Simulation summary

With PET-MAD-S 1.6 (machine-learned potential), we obtain for GeSi2 in I-4m2 (-3% biaxial strain in the (001) plane) a volume of 20.2 Å³ per atom. Calculations on Al3AsGaN3 in P3m1 (-2.4% biaxial (0001) strain at constant perpendicular cell length) with r2SCAN yield a lowest optical phonon at the zone centre (negative if imaginary) of 64.11 cm⁻¹. Calculations on GePd3 in Pm-3m (with the lattice vectors of Pd3Sn) with HISS yield a theoretical band gap of 0.00 eV. Calculations on Ni3RuSi8 in Pm-3m (+2.4% (001) biaxial strain) with r2SCAN yield a density of 5.082 g/cm³, a mean distance to the nearest neighbour of 2.360 Å, a shortest distance from Ru to its first shell of neighbours of 2.415 Å, a longest distance from Ru to its first shell of neighbours of 2.415 Å and a strain normal to the (001) plane of -3.016 %. With rev-vdW-DF2, we obtain for AlBN2 in Pc (+0.5% strain applied along the [001] axis) a theoretical smallest direct gap of 3.181 eV. With PET-MAD-S 1.6+D3(BJ) (machine-learned potential), we obtain for GaIn3SSe3 in Cm a volume of 27.2 Å³ per atom. Calculations on AuCuGe2La2 in P3m1 with PET-OMAD-S (machine-learned potential) (remark: without LO-TO splitting) yield a top optical phonon of 196 cm⁻¹. Calculations on CrF5Li2O in Cm with PBEsol yield a net moment of 0.11 μB per atom. Calculations on SrMgAg2Ga2 in P-3m1 with PBEsol yield an energy of formation of -0.33 eV per atom. Calculations on Zn2HfSnO6 in R3 with PBEsol yield a lowest optical phonon at the zone centre (negative if imaginary) of 112.1 cm⁻¹. Calculations on HfN3Sc2 in Immm with BEEF-vdW yield a density of states within about 0.2 eV of the Fermi level of 0.186 states/eV per atom. Calculations on HgSe3Zn2 in I2_12_12_1 with HSE06 yield an energy of formation of -0.52 eV per atom. Calculations on BaCaPBr in R3m (on the lattice of BaCaPCl) with ωB97X yield a theoretical smallest direct gap of 6.691 eV. Calculations on AlCa2Sr in P4mm with r2SCAN yield a lattice constant a of 3.906 Å, a lattice constant c of 9.673 Å, a density of 2.191 g/cm³ and a mean distance to the nearest neighbour of 3.447 Å. With HSE06, we obtain for NbSc2Zn in P4/mmm (-2.4% (100) biaxial strain) a lowest optical phonon at the zone centre (negative if imaginary) of 135.6 cm⁻¹. Calculations on As3Mg2Na4SbZn2 in Fmm2 with HSE06 yield an energy of formation of -0.47 eV per atom. With r2SCAN, we obtain for CdS2SeZn2 in I-4m2 (at 1 gigapascals) a lattice constant a of 3.954 Å, a lattice constant c of 17.01 Å, a density of 4.825 g/cm³, a mean distance to the nearest neighbour of 2.391 Å, a shortest distance from Se to its first shell of neighbours of 2.434 Å and a longest distance from Se to its first shell of neighbours of 2.434 Å. Measurements on BN (hexagonal (layered), P63/mmc) find a smallest direct gap of 6.42 eV (film, 300 K, photocurrent excitation spectroscopy). Calculations on wurtzite boron nitride ([1-100], [11-20] shear strain component = +1.12%) with non-SCC DFTB (tight binding) yield a theoretical smallest direct gap of 8.725 eV. Calculations on AgBaO2 in P4/mmm with OFR2 yield a theoretical band gap of 0.00 eV. Calculations on cubic zirconium mononitride ([001], [110] shear strain component = +6.75%) with rVV10 yield a density of states within about 0.2 eV of the Fermi level of 0.335 states/eV per atom, a mean Fermi velocity of 9.688 10⁵ m/s and a shear stress of 7.516 GPa. With optB88-vdW, we obtain for ClCsF6 in R-3 (+0.8% (0001) biaxial strain) a theoretical band gap of 3.25 eV. Calculations on AuBiS2 in R-3m (+1.5% biaxial (0001) strain at constant perpendicular cell length) with WC yield a lowest optical phonon at the zone centre (negative if imaginary) of 42.71 cm⁻¹. With PET-OMAD-S (machine-learned potential), we obtain for SrCN2 in C2/m a bulk modulus of 60 GPa. With r2SCAN+D3(BJ), we obtain for chlorine azide in Cmc2_1 (remark: without LO-TO splitting) a top optical phonon of 2177 cm⁻¹.